First-principles data

Q: What does r2SCAN+D3(BJ) give for the (001) facet of CaBi2 [Cmcm] (d_slab = 4.5 Å) (remark: doubtful: it includes the strain energy of another functional's geometry)?
A: The surface energy is 0.62 J/m².

Q: What does r2SCAN+SOC give for a neutral Ga vacancy in B2 NiGa [Pm-3m] (32-atom cell, Ga-rich)?
A: The formation energy is 1.28 eV.

Task: estimate the optB88-vdW result for Nb3C2 [P4/mbm].
Answer: computed band gap 0.00 eV

Task: estimate the PBEsol result for a two-dimensional crystal of Si3H (Br-terminated in place of the outermost H).
Answer: ionization potential 5.29 eV

Task: estimate the RPBE result for the (110) facet of SrZn2Ag [P4/mmm] (d_slab = 4.9 Å).
Answer: work function 2.91 eV

Task: estimate the PET-MAD-S 1.6 (machine-learned potential) result for Zn4SiGe3N8 [P1].
Answer: bulk modulus 185 GPa

Task: estimate the PBEsol result for a (001) slab of MgO (with a thickness of about 8 Å).
Answer: lattice constant a 2.977 Å, mean distance to the nearest neighbour 2.097 Å and height between the outermost atoms 6.370 Å

Task: estimate the PBEsol result for Sn2PbGeSi8 [Cm].
Answer: volume 23.7 Å³ per atom

Task: estimate the PBE result for the (111) facet of L12 PdNi3 (d_slab = 8.4 Å).
Answer: density of states within about 0.2 eV of the Fermi level 1.812 states/eV per atom, spin polarisation near the Fermi level -81.85 % and largest spin moment on one atom 0.729 μB

Q: What does PBE give for FeAl2F9 [P-3m1]?
A: The elastic constant C13 is 89.46 GPa, the elastic constant C33 is 168.0 GPa, the elastic constant C44 is 93.37 GPa and the largest spin moment on one atom is 4.186 μB.

Q: What does r²SCAN give for the (010) facet of In2SbAs [Cm] (d_slab = 6.7 Å)?
A: The computed smallest direct gap is 0.796 eV.
When InAs0.50Sb0.50 (alloy, zinc blende, F-43m) is measured, the band gap is 0.11 eV (film, 5 K, magneto-infrared transmission).

Task: estimate the PBEsol result for the neutral P vacancy (V_{P}) in TiPN3 [Amm2] (30-atom host supercell).
Answer: mean outward shift of the defect site's first shell of neighbours -0.046 Å and largest shift of a host atom 0.978 Å

Task: estimate the LDA result for Ge5SiN8 [I-4].
Answer: lattice constant a 6.730 Å and lattice constant c 6.674 Å

Q: What does PBEsol give for Se substituting for I (site 1 of 3) in CsGeBrI2 [Pmm2] (12.5% Se)?
A: The lattice constant a is 5.566 Å, the lattice constant b is 8.069 Å, the lattice constant c is 8.293 Å, the mean distance from the doped site to its 2 nearest neighbours is 2.518 Å and the change in volume per atom is -3.124 %.

Q: What does PBE give for a (101) slab of LiMgN (~12 Å thick, outermost Li replaced by Ag)?
A: The ionization potential is 3.11 eV.

Task: estimate the PBE result for P substituting for Se (P_{Se}) (next to 2 Hf and 1 Zr) in HfZrSe4 [P21/m] (x_P = 4.17%).
Answer: computed gap between filled and empty levels 0.000 eV